Compound & Space group & System & Theory & Remark & Highest Γ-point phonon frequency [1/cm] & measured \\
\hline
ordered SnS$_{0.5}$Te$_{0.5}$ & P4/mmm & under 0.5 GPa & PBEsol & without LO-TO splitting & 118 & - \\
Ti3Al & P63/mmc & -0.75% biaxial strain in the (0001) plane & EAM (force field) & without LO-TO splitting & 387 & - \\
HfNbV$_{2}$O$_{8}$ & C2/m & - & MACE-MPA-0 (machine-learned potential) & without LO-TO splitting & 670 & - \\
V$_{2}$MnCoAs$_{2}$ & R3m & - & PET-OMat-S (machine-learned potential) & without LO-TO splitting & 321 & - \\
α-quartz SiO2 & P3121 & +2.25% biaxial strain in the (0001) plane, other dimensions held & Tersoff (force field) & without LO-TO splitting & 1196 & unstrained SiO2 (P3221): highest zone-centre phonon = 1157 cm⁻¹ (1.5 K, infrared reflectivity fit) \\
FeAgGa$_{2}$ & Amm2 & - & MACE-MPA-0 (machine-learned potential) & without LO-TO splitting & 230 & - \\
ordered W$_{0.5}$Mo$_{0.5}$Se$_{2}$ & Pmmn & -1.5% uniaxial deformation along [001] & GFN1-xTB (tight binding) & without LO-TO splitting & 308 & - \\
BaPbSO$_{6}$ & F$\bar{4}$3m & - & r²SCAN & without LO-TO splitting & 766 & - \\